Simulation summary

Crystal & Symmetry & Functional & Result & experiment \\
\hline
SnGeBi2Sb2Te8 & C2/m & PET-MAD-S 1.6 (machine-learned potential) & shear modulus (Hill average) 14.16 GPa; Young's modulus (Hill average) 38.28 GPa; highest zone-centre vibration of the computed cell 146.7 cm⁻¹; Poisson's ratio (Hill average) 0.351; longitudinal speed of sound in a polycrystal 2.968 km/s; transverse speed of sound in a polycrystal 1.420 km/s & - \\
Be10ZnCdO12 & P1 & MACE-MPA-0 (machine-learned potential) & shear modulus (Hill average) 90.18 GPa; Young's modulus (Hill average) 230.3 GPa; highest zone-centre vibration of the computed cell 949.2 cm⁻¹; energy of mixing from Be5ZnO6 and Be5CdO6 in the Cm structure 6.332 meV/atom & - \\
Zn4TeSeO2 & P-42m & MACE-MPA-0 (machine-learned potential) & shear modulus (Hill average) 22.15 GPa; Young's modulus (Hill average) 60.48 GPa; highest zone-centre vibration of the computed cell 353.9 cm⁻¹; Poisson's ratio (Hill average) 0.365; longitudinal speed of sound in a polycrystal 4.272 km/s; transverse speed of sound in a polycrystal 1.969 km/s & - \\
Y2Sc2AlN5 & Cm & MACE-MPA-0 (machine-learned potential) & shear modulus (Hill average) 92.11 GPa; Young's modulus (Hill average) 231.7 GPa; Poisson's ratio (Hill average) 0.258 & - \\
LaSc2GaO6 & R3 & MACE-MPA-0 (machine-learned potential) & shear modulus (Hill average) 62.12 GPa; Young's modulus (Hill average) 163.1 GPa; elastic constant C11 265.4 GPa; elastic constant C12 131.9 GPa; elastic constant C13 85.06 GPa; elastic constant C33 198.5 GPa & - \\
Sb4Se3TeS2 & Cm & PET-MAD-S 1.6+D3(BJ) (machine-learned potential) & shear modulus (Hill average) 13.62 GPa; Young's modulus (Hill average) 35.14 GPa; highest zone-centre vibration of the computed cell 246.2 cm⁻¹; energy of mixing from Sb4Se3Te3 and Sb4Se3S3 in the P-1 structure -10.20 meV/atom; Poisson's ratio (Hill average) 0.290 & - \\
YLuAl2O6 & R3 & MACE-MPA-0 (machine-learned potential) & shear modulus (Hill average) 80.98 GPa; Young's modulus (Hill average) 211.1 GPa; elastic constant C11 320.1 GPa; elastic constant C12 143.4 GPa; elastic constant C13 113.7 GPa; elastic constant C33 247.7 GPa & - \\
TaP & I41md & DFT (PBE) & shear modulus (Hill average) 125.1 GPa; Young's modulus (Hill average) 312.0 GPa; elastic constant C11 369.6 GPa; elastic constant C12 152.1 GPa; elastic constant C13 127.4 GPa; elastic constant C33 306.9 GPa & - \\
rock-salt HfN & Fm-3m & CHGNet 0.3.0 (machine-learned potential) & shear modulus (Hill average) 45.01 GPa; Young's modulus (Hill average) 127.3 GPa; elastic constant C11 324.8 GPa; elastic constant C12 210.0 GPa; elastic constant C44 38.22 GPa; Poisson's ratio (Hill average) 0.414 & shear modulus = 174 GPa (rock salt), Young's modulus = 464 GPa (NaCl type), C11 = 679 GPa (295 K, neutron scattering), C12 = 119 GPa (rock salt), C44 = 150 GPa (rock salt), Poisson's ratio = 0.28 (sound velocity) \\
LiC & Immm & DFT (PBE) & shear modulus (Hill average) 28.47 GPa; Young's modulus (Hill average) 69.74 GPa & - \\
Na2Mg2SbP & Cm & MACE-MPA-0 (machine-learned potential) & shear modulus (Hill average) 12.12 GPa; Young's modulus (Hill average) 31.60 GPa; highest zone-centre vibration of the computed cell 364.7 cm⁻¹; energy of mixing from NaMgP and NaMgSb in the P63mc structure 21.44 meV/atom; Poisson's ratio (Hill average) 0.304; longitudinal speed of sound in a polycrystal 4.285 km/s & - \\
diamond cubic silicon & Fd-3m & DFT (PBE) & shear modulus (Hill average) 62.69 GPa; Young's modulus (Hill average) 152.3 GPa; elastic constant C11 153.2 GPa; elastic constant C12 56.77 GPa; elastic constant C44 74.75 GPa; Poisson's ratio (Hill average) 0.214 & shear modulus = 64.1 GPa, Young's modulus = 170 GPa (single crystal, LSI chip), C11 = 165.7 GPa (single crystal, 298 K, adiabatic), C12 = 64 GPa (cubic, single crystal, 298 K), C44 = 79.6 GPa (single crystal, 298 K, adiabatic), Poisson's ratio = 0.223 (isotropic average of measured elastic constants) \\
ordered Cd0.25Zn0.75O & Amm2 & SevenNet-l3i5 (machine-learned potential) & shear modulus (Hill average) 26.18 GPa; Young's modulus (Hill average) 72.67 GPa & - \\
ScZr3N & Cmcm & PET-OMat-S (machine-learned potential) & shear modulus (Hill average) 52.34 GPa; Young's modulus (Hill average) 133.4 GPa; Poisson's ratio (Hill average) 0.275; longitudinal speed of sound in a polycrystal 5.429 km/s; transverse speed of sound in a polycrystal 3.025 km/s; elastic Debye temperature 373.8 K & - \\
ordered NaBr0.25Cl0.75 & Pm-3m & MACE-MPA-0 (machine-learned potential) & shear modulus (Hill average) 13.47 GPa; Young's modulus (Hill average) 33.23 GPa; energy of mixing from NaCl and NaBr in the Fm-3m structure 7.628 meV/atom; Poisson's ratio (Hill average) 0.233; longitudinal speed of sound in a polycrystal 4.055 km/s; transverse speed of sound in a polycrystal 2.392 km/s & - \\
Ti3CrN4 & C2/m & SevenNet-0 (machine-learned potential) & shear modulus (Hill average) 102.9 GPa; Young's modulus (Hill average) 269.6 GPa; Poisson's ratio (Hill average) 0.310; longitudinal speed of sound in a polycrystal 8.190 km/s; transverse speed of sound in a polycrystal 4.299 km/s; elastic Debye temperature 678.7 K & - \\
Ba5Al9 & R-3m & PET-MAD-S 1.6 (machine-learned potential) & shear modulus (Hill average) 27.74 GPa; Young's modulus (Hill average) 67.02 GPa; elastic constant C11 74.43 GPa; elastic constant C12 17.91 GPa; elastic constant C13 22.23 GPa; elastic constant C33 70.65 GPa & - \\
In3GaAl2P2As4 & P1 & PET-MAD-S 1.6 (machine-learned potential) & shear modulus (Hill average) 34.68 GPa; Young's modulus (Hill average) 88.11 GPa; highest zone-centre vibration of the computed cell 388.9 cm⁻¹; energy of mixing from In2AlPAs2 and Ga2AlPAs2 in the Cm structure 5.906 meV/atom & - \\
Ga2AlInAs3Sb & Pmm2 & PET-OMAD-S (machine-learned potential) & shear modulus (Hill average) 28.89 GPa; Young's modulus (Hill average) 74.09 GPa; highest zone-centre vibration of the computed cell 349.5 cm⁻¹; energy of mixing from Ga2Al2As3Sb and Ga2In2As3Sb in the Pmm2 structure -3.179 meV/atom; Poisson's ratio (Hill average) 0.282; Vickers hardness (empirical estimate) 4.363 GPa & - \\
SiC3O8 & C2 & MACE-MPA-0 (machine-learned potential) & shear modulus (Hill average) 82.25 GPa; Young's modulus (Hill average) 183.3 GPa; highest zone-centre vibration of the computed cell 1219 cm⁻¹; energy of mixing from SiO2 and CO2 in the P41212 structure 32.72 meV/atom; Poisson's ratio (Hill average) 0.115; longitudinal speed of sound in a polycrystal 8.061 km/s & - \\
Bi3SbSe2Te4 & Cm & PET-OMAD-S+D3(BJ) (machine-learned potential) & shear modulus (Hill average) 20.72 GPa; Young's modulus (Hill average) 53.73 GPa & - \\
GeSi11 & P-4m2 & GFN1-xTB (tight binding) & shear modulus (Hill average) 45.61 GPa; Young's modulus (Hill average) 115.7 GPa; elastic constant C11 151.0 GPa; elastic constant C12 37.71 GPa & - \\
Hf2CuAl3 & Cm & MACE-MPA-0 (machine-learned potential) & shear modulus (Hill average) 62.80 GPa; Young's modulus (Hill average) 160.7 GPa & - \\
Ta2Mo8Ge3Si3 & C2 & PET-OMat-S (machine-learned potential) & shear modulus (Hill average) 101.1 GPa; Young's modulus (Hill average) 261.4 GPa; highest zone-centre vibration of the computed cell 412.4 cm⁻¹; Poisson's ratio (Hill average) 0.293; longitudinal speed of sound in a polycrystal 5.941 km/s; transverse speed of sound in a polycrystal 3.215 km/s & - \\